First-principles data

At the PET-MAD-S 1.6+D3(BJ) (machine-learned potential) level, La2GeI2 in R-3m, No. 166 shows an atomic volume of 37.3 Å³/atom. In the lab, it shows a volume of 37.51 Å³/atom (diffraction). According to r2SCAN+SOC, BaMg2Si2 in I4/mmm has an atomic volume of 23.8 Å³/atom. As measured, it has a volume of 23.98 Å³/atom (diffraction). At the r2SCAN meta-GGA level, Ir2NiO6 in P42/mnm, No. 136 shows an atomic volume of 10.2 Å³/atom. According to r2SCAN meta-GGA, CaScMg4Cu4 in P-1, No. 2 has an atomic volume of 19.8 Å³/atom. According to PET-OMat-S (machine-learned potential), CoPdNi3 in Cm, No. 8 has an atomic volume of 11.8 Å³/atom. According to PET-OMat-S (machine-learned potential), MnFeAl in P4/nmm, No. 129 has an atomic volume of 11.8 Å³/atom. According to GGA-PBEsol, Ca2PtPd in Fm-3m, No. 225 has an atomic volume of 20.4 Å³/atom. At the GGA-PBEsol level, Ta3Nb3In2 in I4mm, No. 107 shows an atomic volume of 18.4 Å³/atom. At the r2SCAN+D3(BJ) level, Ti3AlO in Cmcm, No. 63 shows an atomic volume of 13.5 Å³/atom. According to r2SCAN meta-GGA, Co4NiPtAl6 in C2/m, No. 12 has an atomic volume of 12.1 Å³/atom. According to PET-MAD-S 1.6+D3(BJ) (machine-learned potential), BaAg2F12 in P-4m2, No. 115 has an atomic volume of 16.0 Å³/atom. At the r2SCAN meta-GGA level, TiGeO4 in I41/a shows an atomic volume of 9.5 Å³/atom. According to GGA-PBEsol, KNaPdS2 in Cmc21 has an atomic volume of 21.9 Å³/atom. At the r2SCAN meta-GGA level, Mn3Al3Si2Ge in Fmm2, No. 42 shows an atomic volume of 12.2 Å³/atom. At the TM level, LaZrSi in P4/nmm, No. 129 shows an atomic volume of 24.4 Å³/atom. According to vdW-DF3-opt2, BaMg2PNO8 in P3 has an atomic volume of 14.5 Å³/atom.